Crystal	Space group	Theory	Result	experimental value
NaAgCdGeSe4	I-4, no. 82	GLLB-SC	theoretical smallest valence-to-conduction band gap at the same k-point 1.944 eV	-
Sr2Y2AgAuSe6	Amm2, no. 38	MACE-MPA-0 (machine-learned potential)	wavenumber of the lowest-lying optical phonon at the Brillouin zone centre (negative if imaginary) 25.04 cm^-1	-
intermetallic Pd2InTi	P4/mmm, no. 123	r2SCAN	electronic density of states near the Fermi level (within about 0.2 eV) 0.538 states/eV per atom; mean Fermi velocity ⟨vF⟩ 3.625 10⁵ m/s	-
HgB2C8N8	P-3m1, no. 164	r2SCAN+D3(BJ)	formation energy 0.32 eV per atom	-
MnCrAl	P4/nmm	PET-OMat-S (machine-learned potential)	single-crystal elastic constant C44 123.3 GPa; Poisson's ratio (Hill) 0.236; longitudinal sound velocity vl (polycrystalline) 7.204 km/s; transverse acoustic velocity vT in polycrystalline form 4.234 km/s; Debye temperature ΘD from the average sound velocity 610.1 K	-
intermetallic IrGa	Pnma, no. 62	r2SCAN	volume per atom 14.8 Å3/atom	IrGa (Pm-3m): volume = 13.55 Å³/atom (diffraction)
H5NBr2	Imm2, no. 44	rVV10	wavenumber of the lowest-lying optical phonon at the Brillouin zone centre (negative if imaginary) 62.71 cm^-1	-
Zn3Si (zinc silicide)	P63/mmc, no. 194	r2SCAN+SOC	formation energy 0.28 eV per atom	-